Calculated properties

formula  symmetry  functional  formation energy per atom [eV atom⁻¹]  measured
Ba<sub>5</sub>Hg<sub>3</sub>O  I4/mcm  r2SCAN+rVV10  -1.0  -
Ba2Si  P-62m  r2SCAN meta-GGA  -0.4  Ba2Si (Pnma): formation enthalpy -107 kJ/mol (powder, Knudsen effusion vapour pressures)
ordered LiHf<sub>0.5</sub>Ti<sub>0.5</sub>Al<sub>2</sub>  P4/mmm  r2SCAN meta-GGA  -0.3  -
Sc<sub>3</sub>Hf<sub>2</sub>N<sub>4</sub>  C2/m  r2SCAN meta-GGA  -1.9  -
Ba<sub>3</sub>Sn(PF<sub>6</sub>)<sub>8</sub>  Cm  HSE06+D3  -3.0  -
ZnTa<sub>2</sub>O<sub>6</sub>  P4<sub>2</sub>/mnm  r2SCAN meta-GGA  -2.8  -
Rb<sub>8</sub>HBr<sub>4</sub>F<sub>3</sub>  R-3m  r2SCAN+rVV10  -2.1  -
MgCoGa  P4/nmm  r2SCAN meta-GGA  0.0  -
CoMn<sub>3</sub>MoN<sub>5</sub>  Cmc2<sub>1</sub>  r2SCAN meta-GGA  -0.4  -
Ba<sub>5</sub>Ta<sub>24</sub>SiO<sub>66</sub>  P1  r2SCAN meta-GGA  -3.1  -
SnTe3  P4/mmm  r2SCAN+rVV10  -0.1  -
Ba<sub>8</sub>SiO<sub>6</sub>  I4/mmm  r2SCAN meta-GGA  -2.3  -